Calculated properties

[SevenNet-0 (machine-learned potential)] NaSc2LiO4 (C2/m, monoclinic): ΔHf = -2.92 eV per atom
[AM05] rock-salt NaBr (Fm-3m): calculated Eg = 4.14 eV; vs experiment: band gap = 7.4 eV
[GFN1-xTB (tight binding)] Ge5Si9 (Cm, monoclinic), +1.2% shear strain between [001] and [010]: hole effective mass (harmonic mean over directions) = 0.257 m_e, E_strained − E_unstrained = 0.504 meV atom⁻¹, σ_shear = 0.584 GPa
[PBEsol] InAl2GaPAs3 (Pm), +1% biaxial strain in the (001) plane: volume = 23.7 Å^3/atom
[LDA] BaPbZrNbO6 (P4mm, tetragonal): ΔHf = -3.11 eV per atom
[SevenNet-0 (machine-learned potential)] LaYO3 (P3m1, trigonal): volume = 15.3 Å^3/atom
[GLLB-SC] InGa4YN6 (P3m1, trigonal), -0.5% biaxial strain in the (0001) plane: average electron effective mass = 0.18 m_e
[PBEsol] CsRbZrCl6 (F-43m, cubic): volume = 29.8 Å^3/atom
[PET-OMat-S (machine-learned potential)] Mn3Co3In2 (P-4m2): min. optical phonon freq. at Γ (imag. as negative) = 48.29 cm⁻¹
[PBE+D4] As4S3Se3, isolated sheet (remark: doubtful): conduction band minimum below the vacuum level = 4.35 eV
[PBEsol] GaInO3 (R3m): volume = 12.1 Å^3/atom; vs experiment: GaInO3 (P63/mmc): volume = 11.42 Å³/atom (diffraction)
[r2SCAN] RbSrVO4 (P2_12_12_1, orthorhombic): max. atomic spin moment ms = 0.000 Bohr magnetons